Simulation summary

Within SCC-DFTB (tight binding), Si-II is found to have an electronic density of states near the Fermi level (within about 0.2 eV) of 0.403 states/eV per atom, a mean Fermi velocity ⟨v_F⟩ of 10.90 10⁵ m/s and a relative energy ΔE vs. the lonsdaleite-type polymorph of 398.0 meV per atom.
face-centered cubic Ag ((001) in-plane biaxial strain of -1.5%) was studied in SCC-DFTB (tight binding), where its electronic density of states near the Fermi level (within about 0.2 eV) equals 0.336 states/eV per atom, its mean Fermi velocity ⟨v_F⟩ equals 11.69 10⁵ m/s, its strain energy per atom equals 0.947 meV per atom and its mean in-plane normal stress in the tension-positive convention equals -0.682 GPa.
Within r2SCAN, B20 PtAl (space group P213, No. 198) (pressurized to 1.5 GPa) is found to have an electronic density of states near the Fermi level (within about 0.2 eV) of 0.155 states/eV per atom.
GaSbBP3 (space group P3m1) (on the lattice of GaAlBP3) was studied in PBEsol, where its electronic density of states near the Fermi level (within about 0.2 eV) equals 0.509 states/eV per atom.
fcc La (space group Fm-3m) (-2% biaxial strain in the (001) plane) was studied in r2SCAN, where its electronic density of states near the Fermi level (within about 0.2 eV) equals 1.782 states/eV per atom, its mean Fermi velocity ⟨v_F⟩ equals 4.417 10⁵ m/s, its ħω_p (directional average) equals 5.624 eV, its Drude ħω_p (ab-plane component) equals 5.606 eV, its intraband plasma frequency ω_p (E ∥ c) equals 5.660 eV and its direction-averaged resistivity scaling figure of merit (ρ_0λ) equals 7.743 10⁻¹⁶ Ω m².
trigonal CaZn2Sb2 (space group P-3m1, No. 164) (pressurized to 6 GPa) was studied in PBE, where its electronic density of states near the Fermi level (within about 0.2 eV) equals 0.039 states/eV per atom.
TiMoN (space group I41md) was studied in r2SCAN, where its electronic density of states near the Fermi level (within about 0.2 eV) equals 0.692 states/eV per atom, its Voigt–Reuss–Hill shear modulus equals 101.6 GPa, its VRH-averaged elastic modulus E equals 265.3 GPa, its c11 equals 438.6 GPa, its c12 equals 202.1 GPa and its c13 equals 149.7 GPa.
Within PBE, cubic Ta (space group Im-3m, No. 229) ((001) in-plane biaxial strain of +2%) is found to have an electronic density of states near the Fermi level (within about 0.2 eV) of 1.397 states/eV per atom, a mean Fermi velocity ⟨v_F⟩ of 5.638 10⁵ m/s, a ħω_p (directional average) of 8.511 eV, a Drude ħω_p (ab-plane component) of 8.328 eV, an intraband plasma frequency ω_p (E ∥ c) of 8.866 eV and a direction-averaged resistivity scaling figure of merit (ρ_0λ) of 4.378 10⁻¹⁶ Ω m². Measurements on unstrained Ta (Im-3m) find a plasma energy of 7.2 eV (295 K, Drude fit) and a plasma energy of 6.2 eV.
RhPtAl2 (space group P4/mmm) was studied in r2SCAN, where its electronic density of states near the Fermi level (within about 0.2 eV) equals 0.369 states/eV per atom and its mean Fermi velocity ⟨v_F⟩ equals 6.170 10⁵ m/s.
fluorite-type AuIn2 ((001) in-plane biaxial strain of -2%) was studied in PBEsol+D3(BJ), where its electronic density of states near the Fermi level (within about 0.2 eV) equals 0.314 states/eV per atom, its mean Fermi velocity ⟨v_F⟩ equals 11.92 10⁵ m/s and its mean in-plane normal stress in the tension-positive convention equals -1.865 GPa.
Within AM05, tetragonal Ta3Ru2Al (space group P4/mmm, No. 123) is found to have an electronic density of states near the Fermi level (within about 0.2 eV) of 0.684 states/eV per atom.
Within r2SCAN, tetragonal CaRh2P2 (space group I4/mmm, No. 139) is found to have an electronic density of states near the Fermi level (within about 0.2 eV) of 0.552 states/eV per atom, a ħω_p (directional average) of 2.941 eV, a Drude ħω_p (ab-plane component) of 2.372 eV, an intraband plasma frequency ω_p (E ∥ c) of 3.832 eV, a direction-averaged resistivity scaling figure of merit (ρ_0λ) of 21.98 10⁻¹⁶ Ω m² and a resistivity–mean free path product in the basal plane of 31.73 10⁻¹⁶ Ω m².